Simulation summary

Compound & Space group & System & Method & Remark & Computed VBM–CBM gap [eV] & experiment \\
\hline
La4ZnNi3O10 & #2 & - & HSE06 & - & 2.71 & - \\
RbKH2I4 & #97 & - & r²SCAN & - & 4.22 & - \\
I2Br & C2 & -1% uniaxial strain along [100] & HSE06+D3 & doubtful: it relaxed to a cell whose proportions differ from the given one's by over 8% & 2.25 & - \\
HfSnPt2Se8 & #10 & - & r2SCAN+rVV10 & - & 0.48 & - \\
GaIn3AlN5 & #44 & - & HSE06 & - & 1.36 & - \\
metacinnabar (HgS) & - & - & HSE06 & - & 0.41 & HgS (F-43m): optical gap = 0.54 eV (film, absorption edge from transmission and reflection) \\
Pb2CdSnTe4 & #66 & uniaxially strained by -0.8% along [100] & HSE06 & - & 0.00 & - \\
C20H14S2 & #14 & at a pressure of 3 GPa & SCC-DFTB+LJ (tight binding) & - & 1.61 & - \\